DFT results

| Compound | Symmetry | System | measured | Theory | Remark | Result |
|---|---|---|---|---|---|---|
| Co5Pt4Ga3(10-1) slab | C2/m, #12 | - | - | r²SCAN | - | surface energy 1.46 J/m2 |
| ScTi5N4 | C2/m, #12 | point defect V_N[0], N-rich conditions | - | r²SCAN | - | formation energy 4.28 eV |
| Sr4YBi2AlO12 | P-1, #2 | - | - | G0W0 with the Bethe-Salpeter equation (from r2SCAN) | - | energy of the lowest direct exciton by G0W0 and the Bethe-Salpeter equation 3.14 eV; computed binding energy of the exciton that the optical gap counts 0.49 eV |
| Hf12PN15 | R3, #146 | - | - | r2SCANh | - | computed band gap with spin-orbit coupling 1.68 eV; density 12.50 g/cm³; energy above competing phases 190 meV/atom |
| ZrTe | P-6m2, #187 | - | - | r²SCAN | - | net magnetic moment 0.00 μB/atom |
| Bi2Te3 | P-3m1, #164 | - | Bi2Te3 (R-3m): volume = 33.87 Å³/atom (diffraction) | r2SCAN+rVV10 | - | volume 35.7 Å³/atom |
| NaGdIn11Al3F24 | Cmmm, #65 | - | - | HSE06 | - | computed band gap 2.74 eV |
| Cr4GaB4(001) slab | Pmmm, #47 | - | - | RPBE | - | adsorption energy of H by RPBE -0.45 eV; adsorption energy of S by RPBE -2.73 eV; adsorption energy of H less that of S by RPBE 2.27 eV |
| Ti4MoB2HTe | C2/m, #12 | - | - | r²SCAN | - | computed band gap 0.00 eV |
| Ti2CN(001) slab | P4/nmm, #129 | slab: large | - | r²SCAN | - | adsorption energy of H by r2SCAN 0.59 eV |
| Hf3Ti2C | P63/mmc | - | - | PBEsol | - | formation energy -0.29 eV/atom |
| HgAl2SiAs4 | I-4 | - | - | r2SCAN+rVV10 | - | shear modulus 39 GPa; Young's modulus 100 GPa |
| NbMnCo2 | Imm2 | (011) surface | - | r²SCAN | - | surface energy 2.56 J/m2 |
| Ti4N5 | Fmmm, #69 | - | - | r²SCAN | - | net magnetic moment 0.00 μB/atom |
| Rb2GdLuO4 | P2/m, #10 | - | - | r2SCAN+rVV10 | - | largest atomic moment 6.86 μB; magnetisation 0.00 T; lead of parallel spins over the best other order -2 meV per magnetic atom |
| Cs2TcO3F3 | P63mc | - | - | HSE06 | - | computed band gap 4.63 eV |
| Ti3SiC2 | P63/mmc | - | shear modulus = 144 GPa (polycrystal, 298 K, resonant ultrasound spectroscopy), Young's modulus = 343 GPa (300 K, resonant ultrasound spectroscopy) | r²SCAN | - | shear modulus 149 GPa; Young's modulus 356 GPa |
| Ba3Ag2Sc2O5Te2 | I4/mmm, #139 | element: O | - | r²SCAN | - | energy of a vacancy of O in a face 6.34 eV |
| Zr7N9 | C2/m, #12 | - | - | r²SCAN | - | net magnetic moment 0.00 μB/atom |
| HgTiO3 | C2/m, #12 | point defect V_O | - | a hydrogen-like model (on r2SCAN's band mass) | a hydrogen-like estimate | defect's donor level by HSE06, below the conduction-band bottom 0.02 eV; distance of the anion vacancy's deepest level from a band edge, by HSE06 0.07 eV |
| NaMgB13C | Ima2 | - | - | r2SCAN+rVV10 | - | computed band gap 2.00 eV |
| RbCu2VS4 | Ama2, #40 | - | band gap = 1.45 eV (optical measurement) | HSE06 | - | computed least direct gap 2.23 eV; computed band gap with spin-orbit coupling 2.14 eV |
| PbTcO3 | C2/c, #15 | - | - | r²SCAN | - | volume 13.0 Å³/atom |
| Bi4Se5S | C2/m, #12 | - | - | r2SCAN+rVV10 | - | computed band gap 0.48 eV |
| Tl4SnS3 | P4/ncc, #130 | - | density = 7.85 g/cm³ (directly measured density) | r²SCAN | - | density 7.50 g/cm³; energy above competing phases 37 meV/atom; cohesive energy 2.98 eV/atom |
| Cs4K3NaW4S16 | P1 | - | - | HSE06+D3 | - | volume 28.5 Å³/atom |
| V6CN | Pnn2, #34 | - | - | r²SCAN | - | volume 11.5 Å³/atom |
| Cu2HgO4 | I4_1/a, #88 | - | - | r²SCAN | - | net magnetic moment 0.00 μB/atom |
| GdCd11AsO8S3 | P1 | - | - | r²SCAN | - | density 6.15 g/cm³; energy above competing phases 149 meV/atom; cohesive energy 3.23 eV/atom |
| Zn2PdO4 | Cmmm, #65 | - | - | HSE06 | - | formation energy -0.96 eV/atom |
| beta-HgS | F-43m | - | formation enthalpy = -54 kJ/mol (β, cubic) | r²SCAN | - | formation energy -0.21 eV/atom |
| Cs3InO3 | Cmce | - | - | HSE06 | - | formation energy -1.28 eV/atom |